{"compound": "SrPb3S4", "space_group": "No. 65", "system": "P atom occupying a S lattice site (PS) (next to 5 Pb and 1 Sr), 1 in 16", "method": "r2SCAN", "calculated widest gap in the density of states around EF [eV]": 0.961, "calculated energy gap between occupied and unoccupied states [eV]": 0.000}
{"compound": "Na2AgTlF6", "space_group": "No. 146", "system": "neutral vacancy on the Tl sublattice (VTl), 40-atom cell, from the pure elements", "method": "SOGGA", "defect formation enthalpy ΔHf [eV]": 3.4}
{"compound": "B-Ta2O5", "space_group": "C2/c", "measured": "Ta2O5 (phase not stated): band gap 4.0 eV (n-type)", "method": "DSH", "calculated widest gap in the density of states around EF [eV]": 5.529, "calculated energy gap between occupied and unoccupied states [eV]": 5.529}
{"compound": "SrPbZr3O8", "space_group": "Cm", "method": "r2SCAN", "compression modulus [GPa]": 103}
{"compound": "BaAg2Bi2", "space_group": "P4/nmm", "system": "(100) surface, 9.9 Å film", "method": "SevenNet-0 (machine-learned potential)", "specific surface energy [J/m^2]": 0.3}
{"compound": "La2Ir2RhHg", "space_group": "No. 12", "method": "PET-MAD-S 1.6 (machine-learned potential)", "polycrystalline transverse sound velocity [km/s]": 1.689, "Debye temperature from elastic constants [K]": 208.2}
{"compound": "Ru (elemental ruthenium)", "space_group": "No. 166", "system": "(0001) surface plane, 4.3 Å film", "measured": "bulk Ru (P63/mmc): band gap 0 eV (a metal, no gap)", "method": "HISS", "calculated energy gap [eV]": 0.0}
{"compound": "TiMo2S5Se", "space_group": "No. 8", "method": "r²SCAN+D3(BJ)", "average volume per atom [Å3/atom]": 19}
{"compound": "CSi7(100) slab", "space_group": "No. 12", "system": "3.7 Å film", "method": "PBEsol", "work function Φ [eV]": 4.8}
{"compound": "Ti2NbCN2(100) slab", "space_group": "No. 107", "system": "9.1 Å film", "method": "r2SCAN", "average nearest-neighbor distance [Å]": 2.063, "slab thickness d between the centres of the outermost atoms [Å]": 7.683, "separation of the closest pair of atoms [Å]": 1.987}
{"compound": "NaZrS2", "space_group": "R-3m", "method": "LDA", "remark": "doubtful: it includes the strain energy of another functional's geometry", "E_form [eV/atom]": -1.7}
{"compound": "BeCd4Se5", "space_group": "No. 82", "method": "PBEsol", "CBM effective mass [m_0]": 0.09}
{"compound": "AgIn2Te3I(010) slab", "space_group": "No. 8", "system": "8.9 Å film", "method": "HSE06", "calculated energy gap [eV]": 1.4}
{"compound": "Ca3Pt4Si2", "space_group": "C2/m", "method": "PBEsol", "near-Fermi-level density of states (DOS, window half-width ≈ 0.2 eV) [states/eV per atom]": 0.509, "Hill shear modulus [GPa]": 30.92, "Young's modulus E in the Hill approximation [GPa]": 83.98, "Poisson's ratio (Voigt–Reuss–Hill average)": 0.358, "longitudinal sound velocity vl (polycrystalline) [km/s]": 3.924, "polycrystalline transverse sound velocity [km/s]": 1.845}
{"compound": "SrLiSn", "space_group": "No. 187", "method": "HSE06", "average volume per atom [Å3/atom]": 28}
{"compound": "Y2SiS", "space_group": "No. 141", "method": "r2SCAN", "near-Fermi-level density of states (DOS, window half-width ≈ 0.2 eV) [states/eV per atom]": 0.167}
{"compound": "Al2Te3 (dialuminum tritelluride)", "space_group": "No. 148", "method": "SevenNet-l3i5 (machine-learned potential)", "Hill shear modulus [GPa]": 15.40, "Young's modulus E in the Hill approximation [GPa]": 40.31, "elastic stiffness c11 [GPa]": 65.34, "elastic stiffness c12 [GPa]": 31.64, "elastic stiffness c13 [GPa]": 20.84, "elastic stiffness c33 [GPa]": 46.76}
{"compound": "Rh2S3", "space_group": "Pbcn", "system": "(010) surface, 11.9 Å film", "method": "r2SCAN", "specific surface energy [J/m^2]": 1.2}
{"compound": "Ti2Zn5Sn", "space_group": "No. 55", "system": "Ag atom occupying a Zn lattice site (AgZn) (site 3 of 3), 1 in 20", "method": "r2SCAN", "a-axis lattice constant [Å]": 5.657, "cell length b [Å]": 11.24, "c [Å]": 3.948, "average distance from the dopant site to its 12 nearest neighbors [Å]": 2.820, "volume change per atom [%]": 0.877}
{"compound": "Pd8Ga2Ge", "space_group": "No. 71", "system": "neutral Ga antisite on the Pd site (GaPd) (next to 2 Ga, 2 Ge and 8 Pd), 33-atom cell", "method": "r2SCAN", "near-Fermi-level density of states (DOS, window half-width ≈ 0.4 eV) [states/eV per atom]": 0.332}
{"compound": "CsBaIrH6(110) slab", "space_group": "No. 216", "system": "8.8 Å film", "method": "vdW-DF", "ionization potential (IP) [eV]": 3.8}
{"compound": "Au4In3Sn2Sb", "space_group": "No. 156", "system": "neutral vacancy on the Au sublattice (VAu) (next to 1 Au, 4 In and 3 Sn), 30-atom cell, from the pure elements", "method": "r²SCAN-L", "remark": "doubtful: it includes the strain energy of another functional's geometry", "defect formation enthalpy ΔHf [eV]": 0.7}
{"compound": "Ba2AuSi", "space_group": "R3m", "system": "neutral Si-on-Au antisite, 28-atom cell, from the pure elements", "method": "r2SCAN", "defect formation enthalpy ΔHf [eV]": 0.8}
{"compound": "Pt3Bi4Te2", "space_group": "P31m", "system": "(10-10) surface, 6.1 Å film", "method": "HSE06", "remark": "doubtful: it includes the strain energy of another functional's geometry", "specific surface energy [J/m^2]": 0.6}